Formula & Space group & Case & Functional & Remark & Cell volume per atom [Å³/atom] & expt. \\
\hline
rhombohedral SrMg$_2$Sb$_2$O$_8$ & R$\bar{3}$ & (0001) in-plane biaxial strain of +2.25% & r2SCAN meta-GGA & - & 13.6 & - \\
orthorhombic copper gallium antimonide Cu$_6$GaSb & Pmm2 & - & r2SCAN meta-GGA & - & 13.3 & - \\
tetragonal Pd$_3$Ni$_3$GeSi$_5$ & P4mm & - & DFT (PBEsol) & - & 12.9 & - \\
tetragonal sodium beryllium arsenide NaBe$_4$As$_3$ & P4/mmm & - & CHGNet 0.3.0 (machine-learned potential) & - & 16.0 & - \\
cubic CuPo & F$\bar{4}$3m & - & r2SCAN+SOC & - & 28.1 & - \\
AlAgF6 & R-3 & - & r2SCAN meta-GGA & - & 11.7 & - \\
monoclinic SbAsTe$_3$ & C2/m & - & BEEF-vdW & - & 32.8 & - \\
Mg2GeO4 & Fd-3m & - & DFT (PBEsol) & - & 10.1 & volume = 10.01 Å³/atom (diffraction) \\
MoFe2B4 & Immm & - & DFT (PBEsol) & - & 8.1 & volume = 8.47 Å³/atom (diffraction) \\
trigonal hafnium tin platinum telluride HfSnPtTe$_6$ & P3m1 & at 1.5 gigapascals & r2SCAN+D3(BJ) & - & 28.2 & - \\
monoclinic Y-Mg-Al compound Y$_3$Mg$_4$Al$_2$ & C2/m & - & r2SCAN+SOC & - & 24.4 & - \\
tetragonal Y$_2$Ga$_2$Ge$_2$N & I4/mmm & at 7.5 gigapascals & PET-OMat-S (machine-learned potential) & - & 17.5 & - \\
cubic niobium(IV) carbide & - & - & r2SCAN meta-GGA & - & 11.3 & volume = 11.16 Å³/atom (diffraction) \\
orthorhombic chromium boride Cr$_3$B$_4$ & Immm & at 8 gigapascals & DFT (PBEsol) & - & 7.6 & Cr3B4 (Immm) at ambient pressure: volume = 8.20 Å³/atom (diffraction) \\
orthorhombic ordered Ga$_{0.5}$Al$_{0.5}$As$_{0.25}$Sb$_{0.75}$ & Fmm2 & ordered Amm2 structure & HSE06 hybrid DFT & - & 27.4 & - \\
Rb2AgRuF6 & Fm-3m & - & DFT (PBEsol) & - & 16.4 & - \\
triclinic C$_4$Cl$_4$S$_3$ & P$\bar{1}$ & at 1.5 gigapascals & HSE06+D3(BJ) & - & 18.7 & C4Cl4S3 (P-1) at ambient pressure: volume = 21.18 Å³/atom (180 K, diffraction) \\
tetragonal cesium palladium mercury bromide Cs$_2$PdHgBr$_6$ & I4/mmm & - & LAK & - & 36.0 & - \\
triclinic C$_3$H$_{20}$Cl$_2$N$_2$O$_5$Pt & P$\bar{1}$ & at 1.5 gigapascals & r2SCAN+rVV10 & - & 8.2 & C3H20Cl2N2O5Pt (P-1) at ambient pressure: volume = 9.32 Å³/atom (150 K, diffraction) \\
cubic tantalum cobalt boride Ta$_2$Co$_6$B & Fm$\bar{3}$m & moments aligned ferromagnetically & DFT-LDA & doubtful & 10.7 & - \\
tetragonal titanium cobalt phosphide TiCo$_2$P$_2$ & I4/mmm & - & DFT (PBEsol) & - & 11.7 & - \\
triclinic C$_8$H$_6$BrN$_3$O$_2$ & P$\bar{1}$ & (001) in-plane biaxial strain of -1.2% & rVV10 & - & 10.5 & unstrained C8H6BrN3O2 (P-1): volume = 11.27 Å³/atom (298 K, diffraction) \\
trigonal ordered Hf$_{1.5}$Zr$_{0.5}$InC & P$\bar{3}$m1 & P$\bar{3}$m1 ordered phase, 0% dissimilar pairs & PET-OMat-S (machine-learned potential) & - & 18.0 & - \\
monoclinic MgV$_2$O$_2$F$_8$ & C2/m & - & HSE06+D3 & - & 14.3 & - \\
monoclinic C$_{16}$H$_{10}$HgN$_4$S$_4$ & C2 & - & MACE-MPA-0+D3(BJ) (machine-learned potential) & - & 12.5 & volume = 12.51 Å³/atom (105 K, diffraction) \\
cubic barium strontium silver antimonide BaSrAgSb & F$\bar{4}$3m & - & r2SCAN+rVV10 & - & 33.1 & - \\
orthorhombic ordered Zn$_{0.6}$Hg$_{0.4}$S$_{0.8}$Te$_{0.2}$ & Imm2 & (001) in-plane biaxial strain of +0.8% & DFT (PBEsol) & - & 23.3 & - \\
BeO & P42/mnm & -3% uniaxial strain along [100] & Tersoff (force field) & - & 7.8 & unstrained BeO (P42/mnm): volume = 6.97 Å³/atom (diffraction) \\
trigonal Au-Ag-Pd-In compound AuAgPd$_2$In$_2$ & P3m1 & (0001) in-plane biaxial strain of +3% & r2SCAN meta-GGA & - & 18.2 & - \\
triclinic vanadium oxide V$_9$O$_{17}$ & P$\bar{1}$ & (001) in-plane biaxial strain of +0.75% & DFT (PBEsol) & - & 9.8 & unstrained V9O17 (P-1): volume = 9.96 Å³/atom (diffraction) \\
La2AgAuO4 & P-1 & - & HSE06 hybrid DFT & - & 18.3 & - \\
tetragonal Ta-Ni compound Ta$_3$Ni$_4$ & I4/mmm & (110) in-plane biaxial strain of +1.6% & r2SCAN meta-GGA & - & 13.9 & - \\